How well do first-principles methods describe grossular (Ca3Al2Si3O12)?

### C12
| source | value | notes |
|---|---|---|
| LDA | 98.6 GPa | calculated |
| r2SCAN+rVV10 | 95.8 GPa | calculated |
| PBE+D3 | 88.1 GPa | calculated |
| r2SCAN+D3 | 95.4 GPa | calculated |
| PBE | 84.6 GPa | calculated |
| revPBE+D3 | 85.9 GPa | calculated |
| PBEsol | 90.3 GPa | calculated |
| SCAN | 95.6 GPa | calculated |
| optB88-vdW | 89.2 GPa | calculated |
| r2SCAN | 93.6 GPa | calculated |
| RPBE | 78.4 GPa | calculated |
| PBE0 | 92.6 GPa | calculated |
| vdW-DF2 | 82.4 GPa | calculated |
| HSE06 | 92.3 GPa | calculated |
| experiment | 91.2 GPa | grossular, garnet, single crystal, 298 K, 99 mol% grossular |
| experiment | 92.2 GPa | grossular garnet, single crystal, 300 K |

### Longitudinal speed of sound
| source | value | notes |
|---|---|---|
| optB88-vdW | 9.17 km/s | calculated |
| vdW-DF3-opt2 | 9.16 km/s | calculated |
| vdW-DF2 | 9.05 km/s | calculated |
| r2SCAN+rVV10 | 9.42 km/s | calculated |
| r2SCAN | 9.36 km/s | calculated |
| PBE | 8.96 km/s | calculated |
| LDA | 9.29 km/s | calculated |
| r2SCAN+D3 | 9.42 km/s | calculated |
| revTPSS | 9.12 km/s | calculated |
| BLYP | 8.93 km/s | calculated |
| BEEF-vdW | 8.97 km/s | calculated |
| PBEsol | 9.09 km/s | calculated |
| LAK | 9.5 km/s | calculated |
| RPBE | 8.79 km/s | calculated |
| experiment | 9.31 km/s | grossular, 298 K, Voigt-Reuss-Hill average |
| experiment | 9.29 km/s | grossular garnet, 300 K, isotropic average from elastic moduli |
| experiment | 9.331 km/s | 295 K, Voigt-Reuss-Hill average of measured elastic constants |

### Debye temperature
| source | value | notes |
|---|---|---|
| LDA | 826 K | calculated |
| HSE06 | 824 K | calculated |
| vdW-DF3-opt2 | 809 K | calculated |
| BEEF-vdW | 791 K | calculated |
| PBE0 | 825 K | calculated |
| r2SCAN+D3 | 838 K | calculated |
| rVV10 | 799 K | calculated |
| optB86b-vdW | 807 K | calculated |
| AM05 | 799 K | calculated |
| r2SCAN | 831 K | calculated |
| r2SCAN0 | 851 K | calculated |
| RPBE | 768 K | calculated |
| PBE | 787 K | calculated |
| PBEsol | 803 K | calculated |
| experiment | 819 K | 298 K, from elastic constants |

### C11
| source | value | notes |
|---|---|---|
| revPBE | 271 GPa | calculated |
| r2SCAN+D3 | 334 GPa | calculated |
| MS2 | 320 GPa | calculated |
| PBEsol | 307 GPa | calculated |
| HSE06 | 318 GPa | calculated |
| PBE0 | 319 GPa | calculated |
| LDA | 333 GPa | calculated |
| SCAN | 332 GPa | calculated |
| optB88-vdW | 308 GPa | calculated |
| PBE | 287 GPa | calculated |
| LAK | 331 GPa | calculated |
| r2SCAN | 325 GPa | calculated |
| revPBE+D3 | 304 GPa | calculated |
| HSEsol | 334 GPa | calculated |
| experiment | 321.7 GPa | grossular, garnet, single crystal, 298 K, 99 mol% grossular |
| experiment | 322 GPa | 295 K, Brillouin scattering |
| experiment | 318.9 GPa | grossular garnet, single crystal, 300 K |

### Lattice constant a
| source | value | notes |
|---|---|---|
| rev-vdW-DF2 | 11.89 Å | calculated |
| LDA | 11.71 Å | calculated |
| r2SCAN | 11.84 Å | calculated |
| PBE | 11.96 Å | calculated |
| PBE0 | 11.85 Å | calculated |
| PBEsol | 11.84 Å | calculated |
| B3LYP | 11.93 Å | calculated |
| r2SCAN+D4 | 11.82 Å | calculated |
| vdW-DF3-opt2 | 11.87 Å | calculated |
| HSE06 | 11.85 Å | calculated |
| PBE+D3 | 11.87 Å | calculated |
| AM05 | 11.86 Å | calculated |
| r2SCANh | 11.82 Å | calculated |
| revPBE+D3 | 11.87 Å | calculated |
| experiment | 11.853 Å | 348 K, diffraction |
| experiment | 11.89 Å | grossular |
| experiment | 11.842 Å | 156 K, diffraction |
| experiment | 11.851 Å | grossular, synthetic end member |